First-principles data

PBE+D3(BJ) run on Li₈SnO₆ (space group R3̄) finished: CBM effective mass = 0.59 m_e
PBEsol run on Pb₂GaNbO₆ (space group P4/mmm) finished: theoretical direct gap Eg,dir = 1.256 eV
PBE run on InAlN₂ (space group P3m1), +1% (0001) biaxial strain finished: volume per atom = 13 Å3/atom
r²SCAN run on K₂PdC₂ (space group P3̄m1) (remark: doubtful) finished: harmonic average of the effective mass of holes over crystal directions = 0.757 m_e
HSE06@PBE run on Ga₂SeS (space group P6̄m2) finished: theoretical direct gap Eg,dir = 1.797 eV
SevenNet-0 (machine-learned potential) run on MgPb (space group P4/mmm), +1.2% biaxial strain in the (001) plane (remark: doubtful: it relaxed to a cell whose proportions differ from the given one's by over 8%) finished: lowest zone-center optical phonon frequency (negative if imaginary) = 108.1 1/cm
PBE run on CdPbSn (space group Fmmm) (remark: doubtful: it includes the strain energy of another functional's geometry) finished: formation enthalpy = 0.1 eV/atom
PBE run on cubic spinel CdIn₂O₄, +1.6% (001) biaxial strain finished: ρ = 6.567 g/cm^3, average distance from each atom to its closest neighbor = 2.210 angstrom, minimum first-shell distance around O = 2.204 angstrom, d_max from O to its first coordination shell = 2.245 angstrom, strain along the (001) plane normal = -2.085 %; vs experiment: unstrained CdIn2O4 (spinel, Fd-3m): density 6.92 g/cm³ (powder)
PET-OMat-S (machine-learned potential) run on Pb₅Hg₃S₄Se₄ (space group R3m) finished: volume per atom = 34 Å3/atom
PET-OMat-S (machine-learned potential) run on CoRh₄Al₅ (space group P4/m) finished: volume per atom = 13 Å3/atom
PBE run on GeSi2N4 (space group Pm), -0.75% biaxial strain in the (100) plane finished: unit-cell parameter a = 7.808 angstrom, length of lattice vector b = 2.965 angstrom, lattice parameter c = 7.761 angstrom, ρ = 3.920 g/cm^3, average distance from each atom to its closest neighbor = 1.754 angstrom, minimum first-shell distance around Ge = 1.817 angstrom
MACE-MPA-0 (machine-learned potential) run on ZnLa₂TiO₆ (space group R3̄) finished: volume per atom = 13 Å3/atom; vs experiment: ZnLa2TiO6 (P21/c): volume 12.33 Å³/atom (diffraction)